Al$_{4}$GaAs$_{3}$N$_{2}$ [No. 160] was studied in DFT (PBEsol), where its c$_{33}$ equals 208.7 GPa, its c$_{44}$ equals 36.45 GPa, its VRH Poisson's ratio equals 0.325, its empirical-model Hv equals 5.371 GPa, its aggregate compressional wave velocity V$_{P}$ equals 5.807 km/s and its transverse sound velocity v$_{t}$ of the polycrystalline aggregate equals 2.956 km/s. In$_{3}$Sc$_{2}$La [No. 123] was studied in vdW-DF3-opt1, where its c$_{33}$ equals 90.41 GPa, its c$_{44}$ equals 54.25 GPa and its VRH Poisson's ratio equals 0.324. Within DFT (PBEsol), TaMoCN [No. 157] is found to have a c$_{33}$ of 703.7 GPa, a c$_{44}$ of 177.5 GPa, a VRH Poisson's ratio of 0.272, an aggregate compressional wave velocity V$_{P}$ of 6.924 km/s, a transverse sound velocity v$_{t}$ of the polycrystalline aggregate of 3.875 km/s and a Debye temperature derived from elastic moduli of 576.1 K. GaVO$_{4}$ (gallium vanadate) [No. 82] was studied in DFT (PBEsol), where its c$_{33}$ equals 36.44 GPa, its c$_{44}$ equals 3.08 GPa and its VRH Poisson's ratio equals 0.149. Within DFT (PBEsol), ordered CdSe$_{0.5}$Te$_{0.5}$ [No. 156] is found to have a c$_{33}$ of 75.98 GPa, a c$_{44}$ of 11.78 GPa, a VRH Poisson's ratio of 0.361, an aggregate compressional wave velocity V$_{P}$ of 3.356 km/s, a transverse sound velocity v$_{t}$ of the polycrystalline aggregate of 1.567 km/s and a Debye temperature derived from elastic moduli of 166.9 K. Within DFT (PBEsol), NaHgInBr6 [P312] is found to have a c$_{33}$ of 20.73 GPa, a c$_{44}$ of 4.84 GPa, a VRH Poisson's ratio of 0.363, an aggregate compressional wave velocity V$_{P}$ of 2.256 km/s, a transverse sound velocity v$_{t}$ of the polycrystalline aggregate of 1.047 km/s and a Debye temperature derived from elastic moduli of 112.3 K. Within vdW-DF2, LuSnSbO6 [P312] is found to have a c$_{33}$ of 158.1 GPa, a c$_{44}$ of 82.31 GPa, a VRH Poisson's ratio of 0.272, an aggregate compressional wave velocity V$_{P}$ of 5.779 km/s, a transverse sound velocity v$_{t}$ of the polycrystalline aggregate of 3.233 km/s and a Debye temperature derived from elastic moduli of 447.5 K. Within DFT (PBEsol), Mo$_{2}$TaSiC$_{4}$ [No. 156] is found to have a c$_{33}$ of 290.8 GPa, a c$_{44}$ of 101.6 GPa, a VRH Poisson's ratio of 0.356, an aggregate compressional wave velocity V$_{P}$ of 6.432 km/s, a transverse sound velocity v$_{t}$ of the polycrystalline aggregate of 3.039 km/s and a Debye temperature derived from elastic moduli of 443.8 K. Within DFT (PBEsol), TiBaAs$_{2}$ [No. 194] is found to have a c$_{33}$ of 126.2 GPa, a c$_{44}$ of 56.27 GPa, a VRH Poisson's ratio of 0.282, an aggregate compressional wave velocity V$_{P}$ of 4.411 km/s, a transverse sound velocity v$_{t}$ of the polycrystalline aggregate of 2.429 km/s and a Debye temperature derived from elastic moduli of 281.1 K. Al$_{6}$InP$_{6}$As [No. 160] was studied in revPBE0, where its c$_{33}$ equals 166.8 GPa, its c$_{44}$ equals 41.72 GPa, its VRH Poisson's ratio equals 0.261, its empirical-model Hv equals 7.153 GPa, its aggregate compressional wave velocity V$_{P}$ equals 7.074 km/s and its transverse sound velocity v$_{t}$ of the polycrystalline aggregate equals 4.021 km/s. PbSi$_{2}$CGe$_{2}$ [No. 156] was studied in hybrid DFT (HSE06), where its c$_{33}$ equals 195.8 GPa, its c$_{44}$ equals 50.69 GPa, its VRH Poisson's ratio equals 0.213, its aggregate compressional wave velocity V$_{P}$ equals 5.372 km/s, its transverse sound velocity v$_{t}$ of the polycrystalline aggregate equals 3.244 km/s and its Debye temperature derived from elastic moduli equals 391.7 K. Within DFT (PBEsol), GaTi$_{6}$As$_{2}$ [No. 189] is found to have a c$_{33}$ of 195.1 GPa, a c$_{44}$ of 88.00 GPa, a VRH Poisson's ratio of 0.273, an aggregate compressional wave velocity V$_{P}$ of 6.438 km/s, a transverse sound velocity v$_{t}$ of the polycrystalline aggregate of 3.599 km/s and a Debye temperature derived from elastic moduli of 476.0 K. Ga$_{3}$Cu$_{2}$Sr [No. 191] was studied in DFT (PBEsol), where its c$_{33}$ equals 176.6 GPa, its c$_{44}$ equals 57.76 GPa, its direction-averaged Drude plasma frequency equals 6.018 eV, its unscreened plasma energy in the basal plane equals 6.006 eV, its ω$_{p}$ ∥ c equals 6.042 eV and its orientation-averaged ρλ product equals 13.06 10⁻¹⁶ Ω m². Within DFT (r2SCAN), CdMoN2 [P63mc] is found to have a c$_{33}$ of 421.5 GPa, a c$_{44}$ of 45.00 GPa, a VRH Poisson's ratio of 0.307, an aggregate compressional wave velocity V$_{P}$ of 6.274 km/s, a transverse sound velocity v$_{t}$ of the polycrystalline aggregate of 3.308 km/s and a Debye temperature derived from elastic moduli of 482.1 K. V$_{2}$TaSiC$_{4}$ [No. 156] was studied in DFT (PBEsol), where its c$_{33}$ equals 348.1 GPa, its c$_{44}$ equals 59.70 GPa, its VRH Poisson's ratio equals 0.334, its aggregate compressional wave velocity V$_{P}$ equals 7.075 km/s, its transverse sound velocity v$_{t}$ of the polycrystalline aggregate equals 3.533 km/s and its Debye temperature derived from elastic moduli equals 521.4 K. Within vdW-DF-cx, CuPdHfSi$_{2}$ [No. 119] is found to have a c$_{33}$ of 269.7 GPa, a c$_{44}$ of 80.04 GPa, a VRH Poisson's ratio of 0.324, an aggregate compressional wave velocity V$_{P}$ of 5.359 km/s, a transverse sound velocity v$_{t}$ of the polycrystalline aggregate of 2.736 km/s and a Debye temperature derived from elastic moduli of 371.3 K. La2ScAg3 [P4/mmm] was studied in hybrid DFT (HSE06), where its c$_{33}$ equals 86.53 GPa, its c$_{44}$ equals 27.10 GPa, its VRH Poisson's ratio equals 0.346, its aggregate compressional wave velocity V$_{P}$ equals 3.424 km/s, its transverse sound velocity v$_{t}$ of the polycrystalline aggregate equals 1.661 km/s and its Debye temperature derived from elastic moduli equals 189.3 K. Al$_{8}$La$_{3}$Ba [No. 156] was studied in DFT (PBEsol), where its c$_{33}$ equals 87.47 GPa, its c$_{44}$ equals 31.47 GPa, its VRH Poisson's ratio equals 0.269, its aggregate compressional wave velocity V$_{P}$ equals 4.823 km/s, its transverse sound velocity v$_{t}$ of the polycrystalline aggregate equals 2.712 km/s and its Debye temperature derived from elastic moduli equals 318.2 K. AgZr$_{2}$Y$_{2}$ [No. 139] was studied in DFT (PBEsol), where its c$_{33}$ equals 101.5 GPa, its c$_{44}$ equals 49.46 GPa, its VRH Poisson's ratio equals 0.305, its aggregate compressional wave velocity V$_{P}$ equals 4.271 km/s, its transverse sound velocity v$_{t}$ of the polycrystalline aggregate equals 2.262 km/s and its Debye temperature derived from elastic moduli equals 261.2 K. Within DFT (PBEsol), La2Al2Te [R-3m] is found to have a c$_{33}$ of 82.26 GPa, a c$_{44}$ of 54.28 GPa, a VRH Poisson's ratio of 0.232, an aggregate compressional wave velocity V$_{P}$ of 4.661 km/s, a transverse sound velocity v$_{t}$ of the polycrystalline aggregate of 2.755 km/s and a Debye temperature derived from elastic moduli of 299.9 K. Ca$_{2}$PBr [No. 166] (constrained to the Ca$_{2}$PI lattice) was studied in DFT (PBEsol), where its c$_{33}$ equals 44.80 GPa, its c$_{44}$ equals 9.06 GPa, its VRH Poisson's ratio equals 0.251, its aggregate compressional wave velocity V$_{P}$ equals 4.084 km/s, its transverse sound velocity v$_{t}$ of the polycrystalline aggregate equals 2.354 km/s and its Debye temperature derived from elastic moduli equals 254.4 K. Within HISS, YFe2Ga2C [P4/mmm] is found to have a c$_{33}$ of 247.6 GPa, a c$_{44}$ of 123.7 GPa, a VRH Poisson's ratio of 0.213, an aggregate compressional wave velocity V$_{P}$ of 6.756 km/s, a transverse sound velocity v$_{t}$ of the polycrystalline aggregate of 4.078 km/s and a Debye temperature derived from elastic moduli of 568.3 K. Within DFT (PBEsol), ordered ScMg$_{0.5}$Zn$_{0.5}$ [No. 123] is found to have a c$_{33}$ of 65.80 GPa, a c$_{44}$ of 64.38 GPa, a direction-averaged Drude plasma frequency of 2.917 eV, an unscreened plasma energy in the basal plane of 2.600 eV, an ω$_{p}$ ∥ c of 3.464 eV and an orientation-averaged ρλ product of 15.38 10⁻¹⁶ Ω m². Within DFT (PBEsol), HfTaSi$_{2}$P$_{2}$ [No. 99] is found to have a c$_{33}$ of 373.4 GPa, a c$_{44}$ of 51.45 GPa, a direction-averaged Drude plasma frequency of 3.960 eV, an unscreened plasma energy in the basal plane of 4.600 eV, an ω$_{p}$ ∥ c of 2.172 eV and an orientation-averaged ρλ product of 22.00 10⁻¹⁶ Ω m². Within DFT (PBEsol), rutile tin dioxide is found to have a c$_{33}$ of 402.8 GPa, a c$_{44}$ of 89.12 GPa, a VRH Poisson's ratio of 0.300, an aggregate compressional wave velocity V$_{P}$ of 6.711 km/s, a transverse sound velocity v$_{t}$ of the polycrystalline aggregate of 3.584 km/s and a Debye temperature derived from elastic moduli of 517.6 K. In the lab, it shows a C33 of 449.6 GPa (cassiterite (rutile structure), 298 K), a C44 of 103.1 GPa (cassiterite (rutile structure), 298 K), a Poisson's ratio of 0.294 (rutile, 298 K, Hill average from single-crystal constants, ultrasonic pulse), a longitudinal speed of sound of 7.14 km/s (rutile, polycrystal), a transverse speed of sound of 3.4 km/s (cassiterite, mean value for mineral) and a Debye temperature of 555 K (single crystal, from elastic constants, from ultrasonic elastic constants). Within vdW-DF-cx, ordered Rb$_{2}$S$_{0.5}$Se$_{0.5}$ [No. 123] is found to have a c$_{33}$ of 32.63 GPa, a c$_{44}$ of 5.87 GPa, a VRH Poisson's ratio of 0.327, an aggregate compressional wave velocity V$_{P}$ of 3.057 km/s, a transverse sound velocity v$_{t}$ of the polycrystalline aggregate of 1.551 km/s and a Debye temperature derived from elastic moduli of 151.1 K. Be$_{3}$MgSe$_{4}$ [No. 186] was studied in DFT (PBEsol), where its c$_{33}$ equals 136.3 GPa, its c$_{44}$ equals 30.31 GPa, its Γ-point frequency of the computational cell's topmost phonon branch equals 531.0 cm⁻¹, its enthalpy of mixing ΔH$_{mix}$ from the P63mc end members MgSe and BeSe equals 51.49 meV/atom, its VRH Poisson's ratio equals 0.289 and its aggregate compressional wave velocity V$_{P}$ equals 5.340 km/s. SnCN$_{2}$ [No. 194] was studied in DFT (PBEsol), where its c$_{33}$ equals 126.0 GPa, its c$_{44}$ equals 17.99 GPa, its VRH Poisson's ratio equals 0.365, its aggregate compressional wave velocity V$_{P}$ equals 4.601 km/s, its transverse sound velocity v$_{t}$ of the polycrystalline aggregate equals 2.119 km/s and its Debye temperature derived from elastic moduli equals 281.5 K. NbHfSc$_{2}$Ge$_{2}$ [No. 115] was studied in hybrid DFT (HSE06), where its c$_{33}$ equals 233.2 GPa, its c$_{44}$ equals 67.85 GPa, its VRH Poisson's ratio equals 0.269, its aggregate compressional wave velocity V$_{P}$ equals 5.243 km/s, its transverse sound velocity v$_{t}$ of the polycrystalline aggregate equals 2.948 km/s and its Debye temperature derived from elastic moduli equals 361.1 K. V$_{2}$ZrScP$_{2}$ [No. 107] was studied in DFT (PBEsol), where its c$_{33}$ equals 332.4 GPa, its c$_{44}$ equals 103.4 GPa, its VRH Poisson's ratio equals 0.252, its aggregate compressional wave velocity V$_{P}$ equals 7.392 km/s, its transverse sound velocity v$_{t}$ of the polycrystalline aggregate equals 4.256 km/s and its Debye temperature derived from elastic moduli equals 571.4 K. Within DFT (PBEsol), CoZnB [No. 129] is found to have a c$_{33}$ of 324.7 GPa, a c$_{44}$ of 80.91 GPa, a direction-averaged Drude plasma frequency of 4.015 eV, an unscreened plasma energy in the basal plane of 4.332 eV, an ω$_{p}$ ∥ c of 3.290 eV and an orientation-averaged ρλ product of 17.84 10⁻¹⁶ Ω m². ordered Cd$_{0.5}$Hg$_{0.25}$Zn$_{0.25}$Te [No. 156] was studied in DFT-LDA, where its c$_{33}$ equals 85.91 GPa, its c$_{44}$ equals 13.63 GPa, its VRH Poisson's ratio equals 0.344, its aggregate compressional wave velocity V$_{P}$ equals 3.255 km/s, its transverse sound velocity v$_{t}$ of the polycrystalline aggregate equals 1.586 km/s and its Debye temperature derived from elastic moduli equals 167.0 K.